First-principles data

Task: estimate the r2SCAN+D3(BJ) result for AlGaO3 (R3m) (at 1 GPa).
Answer: computed E_g 3.50 eV
Experimentally, AlGaO3 (alloy, R-3c) has a band gap of 6.45 eV (film, XPS energy-loss onset).

Q: What does PET-MAD-S 1.6 (machine-learned potential) give for Ag3LiNa2C6 (R32) (+2.25% uniaxial strain along [11-20])?
A: The energy relative to the unstrained structure is 0.301 meV atom⁻¹ and the uniaxial stress (+ tensile, − compressive) is 0.290 GPa.

Task: estimate the PET-MAD-S 1.6 (machine-learned potential) result for Ga2Al2Bi3Sb (C2).
Answer: transverse acoustic velocity v_T in polycrystalline form 2.000 km/s and Debye temperature (elastic) 209.8 K

Task: estimate the HSE06 hybrid DFT result for LuCuO2 (R-3m).
Answer: unit cell dimension a 3.445 Å, c 17.13 Å, density 7.652 g/cm3, average nearest-neighbor distance 1.928 Å, minimum distance from Cu to its nearest neighbors 1.824 Å and longest Cu–X distance (X = first-shell neighbor) 1.824 Å

Task: estimate the PET-OMat-S (machine-learned potential) result for Ca4NiPt3Ga2 (Cm).
Answer: bulk modulus K 75 GPa

Task: estimate the HSE06 hybrid DFT result for Rb2NaLiSe2 (P-4m2).
Answer: computed direct gap E_g,dir 3.279 eV

Q: What does r2SCAN meta-GGA give for Fr2PIBr4 (I4mm)?
A: The computed direct gap E_g,dir is 2.628 eV.

Q: What does B3LYP give for AlB2N3 (Cmc2_1)?
A: The computed E_g is 6.40 eV.

Task: estimate the TPSS result for NiWSe4 (P2/c).
Answer: density of states within about 0.4 eV of the Fermi energy 0.654 states/eV per atom

Task: estimate the TM result for Cu3Ag2Ta (P4mm) (at 4 GPa).
Answer: density of states within about 0.2 eV of the Fermi energy 0.512 states/eV per atom

Q: What does HISS give for Ta5Ni2 (I4/mmm)?
A: The computed E_g is 0.00 eV.

Task: estimate the r2SCAN meta-GGA result for Ag2MgSiSe4 (I-42m) (-3% uniaxial strain along [001]).
Answer: atomic volume 25.0 A^3/atom

Task: estimate the PET-OMat-S (machine-learned potential) result for D019 Fe3Ga (P63/mmc) (-0.8% uniaxial strain along [0001]) (remark: without LO-TO splitting).
Answer: highest optical phonon frequency at Γ 283 cm^-1

Task: estimate the GW (G₀W₀@PBEsol) result for Cd2Hg2MgS5 (Imm2).
Answer: computed direct gap E_g,dir 1.193 eV

Task: estimate the r2SCAN meta-GGA result for zinc selenide (P3m1) (on the lattice of ZnS).
Answer: lowest zone-center optical phonon frequency (negative if imaginary) 22.49 cm^-1, ε_∞ (isotropic average) 6.314, n_∞ (orientational average) 2.513 and birefringence Δn (n_e − n_o) 0.013
Measurements on unstrained ZnSe (F-43m) find a refractive index of 2.4 (at 2500 nm). Measurements on unstrained ZnSe (cubic, F-43m) find an electronic permittivity of 5.9.

Q: What does r2SCAN meta-GGA give for ZnCd3Se4 (I-42m)?
A: The density is 5.489 g/cm3, the average nearest-neighbor distance is 2.535 Å, the unit cell dimension a is 6.018 Å, the c is 12.00 Å and the ⟨d⟩ from the Cd site to its 4 NNs is 2.653 Å.

Q: What does r2SCAN meta-GGA give for Sn2As2Te5 (Cm)?
A: The density is 5.962 g/cm3, the average nearest-neighbor distance is 2.783 Å, the unit cell dimension a is 13.62 Å, the lattice parameter b is 6.037 Å, the c is 9.713 Å and the β (conventional cell) is 134.4 degrees.

Q: What does r2SCAN meta-GGA give for MgSc2Se4 (I-42m)?
A: The reciprocal of the direction-averaged inverse hole effective mass is 1.814 mₑ.

Q: What does GGA-PBEsol give for Ge2N2O (Cmc2_1) (remark: without LO-TO splitting)?
A: The highest optical phonon frequency at Γ is 881 cm^-1.

Task: estimate the r2SCAN+D3(BJ) result for monoclinic nitrogen dioxide.
Answer: lowest zone-center optical phonon frequency (negative if imaginary) 50.38 cm^-1

Task: estimate the PET-OMAD-S (machine-learned potential) result for IrGe (R-3m).
Answer: formation enthalpy -0.06 eV/atom
In experiments on IrGe (Pnma), the formation enthalpy is -66.21 kJ/mol (direct synthesis calorimetry).

Q: What does r2SCAN meta-GGA give for Rb2SCl6 (Fm-3m)?
A: The lowest zone-center optical phonon frequency (negative if imaginary) is 54.37 cm^-1, the ε_∞ (isotropic average) is 3.452, the n_∞ (orientational average) is 1.858 and the birefringence Δn (n_e − n_o) is 0.000.

Q: What does GGA-PBEsol give for GaAlN2 (R-3m)?
A: The lowest zone-center optical phonon frequency (negative if imaginary) is 197.2 cm^-1, the average κ_L at 300 K is 17.63 W/mK, the 300 K lattice thermal conductivity (LTC) transverse to the c axis is 17.59 W/mK, the c-axis component of the lattice thermal conductivity tensor at 300 K is 17.71 W/mK and the average lattice thermal conductivity of the isotopically pure crystal at 300 K is 17.74 W/mK.

Q: What does r2SCAN meta-GGA give for Al4PAs2Sb (P-4m2)?
A: The computed direct gap E_g,dir is 1.346 eV.